| Formula | Symmetry | System | Functional | Remark | Result | measured |
|---|---|---|---|---|---|---|
| cobalt monoaluminide | No. 62 | - | r2SCAN | - | crystal density 5.995 g/cc; average nearest-neighbor distance 2.453 angstrom; lattice parameter a 4.710 angstrom; unit-cell parameter b 4.082 angstrom; unit-cell edge length c 4.951 angstrom; mean Al-site bond distance (CN = 9) 2.538 angstrom | CoAl (Pm-3m): density = 6.04 g/cm³ |
| niobium zirconium oxide NbZr$_3$O$_8$ | No. 139 | - | PBEsol | doubtful: it includes the strain energy of another functional's geometry | E$_{form}$ -3.21 eV atom⁻¹ | - |
| yttrium oxyselenide | No. 164 | -1% uniaxial strain along [0001] | LAK | - | hole conductivity effective mass (directional harmonic mean) 0.762 m0; total energy per atom referenced to zero strain 1.076 meV per atom; uniaxial stress σ (positive in tension) -1.692 GPa | - |
| TaNbN2 | P-3m1 | - | SevenNet-0 (machine-learned potential) | - | lowest zone-center optical phonon frequency (negative if imaginary) 72.40 cm⁻¹ | - |
| lanthanum scandium aluminum oxide La$_2$ScAlO$_6$ | No. 87 | - | PBEsol | - | lowest zone-center optical phonon frequency (negative if imaginary) -100.5 cm⁻¹ | - |
| Cs$_2$Cr$_2$Sb$_2$O$_7$ | No. 12 | - | PBE+U | - | maximum atom-resolved spin moment 2.810 μ_B | - |
| ordered Mg$_{0.25}$Cd$_{0.75}$Te | No. 156 | +3% uniaxial strain along [11-20] | PBE | - | mean transverse normal strain -1.002 % | - |
| ordered Zr$_{0.5}$Ti$_{0.5}$O$_2$ | No. 65 | -0.8% biaxial strain in the (100) plane | rigid-ion Morse (force field) | without LO-TO splitting | top zone-centre optical mode 928 cm⁻¹ | unstrained Zr0.5Ti0.5O2 (zirconium titanate, Zr/Ti disordered, Pbcn): highest zone-centre phonon = 790 cm⁻¹ (powder, Raman spectroscopy) |
| FeSi-type ruthenium monosilicide | - | at 4.5 GPa | PBEsol | without LO-TO splitting | top zone-centre optical mode 459 cm⁻¹ | - |
| CsCl-type MgAu | - | -3% biaxial strain in the (111) plane | PET-OMat-S (machine-learned potential) | - | lowest zone-center optical phonon frequency (negative if imaginary) 172.9 cm⁻¹ | - |
| chalcopyrite AgGaS2 | I-42d | - | PBE | - | mean atomic volume 22.3 Å^3/atom | volume = 21.30 Å³/atom (diffraction) |
| cubic tricesium antimonide | - | +2.4% uniaxial strain along [110], other dimensions held | GLLB-SC | - | calculated E$_g$^dir 2.862 eV | unstrained Cs3Sb (alloy, Fd-3m): band gap = 1.6 eV (300 K) |
| ordered Cd$_{0.5}$Zn$_{0.5}$S | No. 156 | +1% biaxial strain in the (0001) plane | HSE06 | - | calculated E$_g$ 2.54 eV | - |
| zirconium(IV) selenide | No. 225 | - | LDA+SOC | doubtful | D(E) averaged from about 0.2 eV below to about 0.2 eV above E$_F$ 0.523 states/eV per atom | - |
| ScB$_2$N$_3$ | No. 194 | - | rev-vdW-DF2 | - | crystal density 2.684 g/cc; average nearest-neighbor distance 1.720 angstrom; lattice parameter a 2.976 angstrom; unit-cell edge length c 17.52 angstrom; mean Sc-site bond distance (CN = 3) 1.718 angstrom | - |
| GeSb$_2$Se$_2$Te$_2$ | No. 160 | - | PET-MAD-S 1.6 (machine-learned potential) | - | mean atomic volume 27.2 Å^3/atom | - |